Simulation summary

V2Pd in P4/nmm, at 4 GPa / HSE06 / volume per atom 13.4 Å^3/atom
La2CrNiO6 in R-3 / PBEsol / volume per atom 11.3 Å^3/atom
YSc2GaC in P4/mmm / AM05 / volume per atom 19.1 Å^3/atom
Ga5In3P8 in P3m1 / r2SCAN / volume per atom 22.3 Å^3/atom
NbGaN2 in P3m1 / PBEsol / volume per atom 12.4 Å^3/atom
Al5P2As3 in R3m / PET-MAD-S 1.6 (machine-learned potential) / volume per atom 21.9 Å^3/atom
Ca2IrPtN2 in Pmmm / mBEEF / volume per atom 16.9 Å^3/atom
ZnGaAlS2O2 in C2, -2% biaxial strain in the (001) plane / HSE06 / volume per atom 16.2 Å^3/atom
lanthanum niobate in P2/c / r2SCAN / volume per atom 13.8 Å^3/atom [measured: LaNbO4 (C2/c): volume = 13.85 Å³/atom (diffraction)]
D019 Fe3Sn, -2.4% biaxial strain in the (0001) plane / r2SCAN / volume per atom 13.7 Å^3/atom [measured: unstrained Fe3Sn (P63/mmc): volume = 13.98 Å³/atom (diffraction)]
TiCoSi in P-62m, -1.2% uniaxial strain along [11-20] / LDA / volume per atom 12.2 Å^3/atom
Sc2Ru3Sn in Cmmm / PBEsol / volume per atom 15.9 Å^3/atom